First-principles data

With SCAN, we obtain for orthorhombic FeCoNi6B4 [Amm2, no. 38] a density of electronic states g(E) within roughly 0.4 eV on either side of the Fermi level of 0.625 states/eV per atom, a near-EF spin polarization of -30.03 % and a largest local magnetic moment (spin contribution) of 2.757 Bohr magnetons.

In the lab, unstrained In6WO12 (R-3) shows a volume of 12.19 Å³/atom (diffraction). With PET-MAD-S 1.6 (machine-learned potential), we obtain for In6WO12 [R-3] (-0.75% biaxial strain in the (11-20) plane) a cell volume per atom of 12.2 Å^3/atom.